DFT results

ordered CdS0.5Se0.5 (P3m1), biaxial ε∥ = -1%, (0001) plane | optB88-vdW (remark: doubtful: the differences between the cells may be largely numerical noise or rounding) | hole effective mass mh* harmonically averaged over directions 0.227 mₑ
ordered HfS1.5Se0.5 (P3m1), (0001) plane strained biaxially by +3%, remaining dimensions unchanged | PBE+D3(BJ) | mean nearest-neighbor separation 2.587 Å | min. S–1NN distance 2.557 Å | maximum distance from S to its first-shell neighbors 2.572 Å
La1 O7 Si2 Y1 (C2) | r2SCAN | CBM effective mass 0.58 mₑ
C1 N1 Zr2 (R-3m), biaxial ε∥ = +0.5%, (0001) plane | PBE | average DOS within approximately ±0.2 eV of the Fermi level 0.257 states/eV per atom | average vF 8.027 10⁵ m/s | strain energy per atom 0.915 meV atom⁻¹ | avg. in-plane stress (+ = tension) 2.458 GPa
germanium(IV) oxide (GeO2) (C2221) | PBE | lattice parameter along the a axis 5.091 Å | b lattice parameter 9.163 Å | c 8.754 Å | calculated density 3.404 g/cm3 | mean nearest-neighbor separation 1.768 Å | shortest Ge nearest-neighbor distance 1.757 Å [expt.: GeO2 (phase not stated): density 4.228 g/cm³ (298 K)]
Al1 In1 N3 Sc1 (Imm2) | AM05 (remark: doubtful: it includes the strain energy of another functional's geometry) | formation energy from the elements -1.04 eV atom⁻¹
Hf1 Li2 Ni1 S4 (P2/m), with the lattice vectors of Li2NiTiS4 | rSCAN | theoretical band gap Eg 0.00 eV
ordered LiTa0.5Nb0.5O3 (R3), uniaxial strain ε = +2% along [0001] | AM05 | CBM effective mass 1.23 mₑ
ordered ScIn0.5Ga0.5O3 (R3), biaxial ε∥ = -1%, (11-20) plane | PBEsol | average volume per atom 11.2 Å³ per atom
TeO3 (R-3c), -1.5% biaxial strain in the (0001) plane | SevenNet-0 (machine-learned potential) | strain energy per atom 1.883 meV atom⁻¹ | avg. in-plane stress (+ = tension) -1.614 GPa
Ru3PtVSi5 (P4mm) | PBE | average volume per atom 13.1 Å³ per atom
La1 N1 O2 Zr1 (I212121) | PBEsol | average volume per atom 13.9 Å³ per atom
K1 O6 Sc1 Ti2 (I-42m), at a pressure of 12 GPa | PBEsol | average volume per atom 10.3 Å³ per atom
palladium disulfide (PdS2) (Pa-3), with the lattice vectors of PdSe2 | PBEsol | average DOS within approximately ±0.4 eV of the Fermi level 0.602 states/eV per atom
S6 W2 Zr1 (P3m1) | rSCAN | theoretical band gap Eg 0.00 eV
Al1 Ga5 N6 (R3), uniaxial strain ε = +0.5% along [0001] | r2SCAN+D3(BJ) | CBM effective mass 0.21 mₑ
Ag5Cl4Br (C2/m), +3% biaxial strain in the (001) plane | PBEsol | strain energy per atom 4.468 meV atom⁻¹ | avg. in-plane stress (+ = tension) 1.181 GPa
copper(I) gallium oxide (CuGaO2) (P3m1) | MACE-MPA-0 (machine-learned potential) | average volume per atom 12.7 Å³ per atom [expt.: CuGaO2 (R-3m): volume 11.32 Å³/atom (diffraction)]
rock-salt zirconium monosulfide | PBEsol | average volume per atom 17.2 Å³ per atom [expt.: ZrS (P4/nmm): volume 19.88 Å³/atom (diffraction)]
C3 Hf2 N1 Ti2 (R3m), at a pressure of 12 GPa | PBE | theoretical band gap Eg 0.00 eV
cubic Rb2HfI6 | GLLB-SC | theoretical Eg^dir 3.535 eV
manganese monotelluride (MnTe) (P63/mmc), biaxial ε∥ = +2.4%, (0001) plane | PBEsol | average vF 3.248 10⁵ m/s | largest single-site spin moment (m_max) 3.660 Bohr magnetons | strain energy per atom 4.308 meV atom⁻¹ | avg. in-plane stress (+ = tension) 1.640 GPa [expt.: MnTe (P63/mmc): ordered moment 4.62 μB (for Mn, at 2 K, by neutron diffraction, on a single crystal)]
zinc monoselenide (ZnSe) (P4/nmm), biaxial ε∥ = +3%, (001) plane | PBEsol+D3(BJ)-ATM (remark: without LO-TO splitting) | maximum zone-center phonon frequency (no LO-TO splitting) 229 1/cm [expt.: unstrained ZnSe (zinc blende, F-43m): highest zone-centre phonon 205 cm⁻¹ (powder, 300 K, Raman scattering)]
Au5 Na1 (P6/mmm) | SCAN | average volume per atom 20.3 Å³ per atom
ordered Cd0.2Zn0.8S (P3m1), biaxial ε∥ = +1%, (0001) plane | mBJ | CBM effective mass 0.38 mₑ
niobium monoarsenide (NbAs) (I41md) | PBE | bulk modulus B 160 GPa [expt.: bulk modulus 180 GPa (tetragonal, high-pressure XRD)]
Ge3 Ni1 Ru5 Si3 (Imm2) | LDA (remark: doubtful: it includes the strain energy of another functional's geometry) | formation energy from the elements -0.35 eV atom⁻¹
Ni6BSi2 (P-62m), -1% biaxial strain in the (0001) plane | SevenNet-0 (machine-learned potential) | strain energy per atom 0.759 meV atom⁻¹ | avg. in-plane stress (+ = tension) -1.155 GPa
Ge1 O8 Ti3 (Cmmm), with the lattice vectors of Sn3GeO8 | PBEsol | wavenumber of the lowest-lying optical phonon at the Brillouin zone centre (negative if imaginary) -264.5 1/cm
ScPO4 (P3121), at 15 GPa | PBEsol | average volume per atom 9.4 Å³ per atom [expt.: ScPO4 (I41/amd) at ambient pressure: volume 10.50 Å³/atom (diffraction)]
Co1 Pd1 (P-3m1), biaxial ε∥ = -1%, (0001) plane | PBE (remark: not the ground state) | lattice parameter along the a axis 2.662 Å | c 8.585 Å | calculated density 10.43 g/cm3 | mean nearest-neighbor separation 2.530 Å | min. Pd–1NN distance 2.634 Å | maximum distance from Pd to its first-shell neighbors 2.874 Å
cubic PbZrO3 (Pm-3m), started as Pm-3m | r2SCAN | theoretical band gap Eg 2.82 eV